- BIn4P3Sb2 [#8]: HSEsol hole mass (harmonic mean over directions) 0.146 m_e
- Zn6HfO8 [Fm-3m]: PBEsol elastic constant C44 71.48 GPa, Poisson's ratio (Hill average) 0.335, longitudinal speed of sound in a polycrystal 5.561 km/s, transverse speed of sound in a polycrystal 2.768 km/s, elastic Debye temperature 420.5 K
- Al5P4Sb [#119]: r2SCAN (remark: without LO-TO splitting) top optical phonon 461 cm⁻¹
- BrCl5Cs2Po [#107], +2% biaxial strain in the (100) plane: LDA volume 31.1 Å³ per atom
- CdAu2F8 [C2/m]: rVV10 volume 15.4 Å³ per atom [experiment: CdAu2F8 (P4/mcc): volume = 15.55 Å³/atom (diffraction)]
- CdO2Zn [#115], on the lattice of MgZnO2: PET-OMAD-S (machine-learned potential) elastic constant C11 247.7 GPa, elastic constant C12 230.4 GPa, elastic constant C13 231.9 GPa, elastic constant C33 208.8 GPa, elastic constant C44 -61.54 GPa
- As2In5O2PS [#25]: LDA energy of formation -0.54 eV per atom
- MgScAuCu [F-43m]: revTPSS energy of formation -0.44 eV per atom
- Gd5In [P4/mmm]: HISS (remark: doubtful: it relaxed to a cell whose proportions differ from the given one's by over 8%) volume 33.0 Å³ per atom
- NaCdP [P63/mmc]: HSE06 volume 22.9 Å³ per atom
- GaSc3 [#221]: TPSS volume 20.6 Å³ per atom
- CdGeK2S4 [#82]: r2SCAN calculated band gap 2.78 eV
- GaMnSn [#107]: PBEsol (remark: not the ground state) volume 15.9 Å³ per atom
- FeGa [#191]: PBEsol lowest optical phonon at the zone centre (negative if imaginary) 107.9 cm⁻¹
- BaCa4Te5 [C2/m]: LDA calculated smallest direct gap 1.859 eV
- M-type lutetium orthotantalate [#15], -2.4% biaxial strain in the (001) plane, other dimensions held: r2SCAN static permittivity 17.5 [experiment: unstrained LuTaO4 (M'-type fergusonite, P2/a, P2/c): static permittivity = 16.2 (ceramic, 300 K, infrared reflectivity fit)]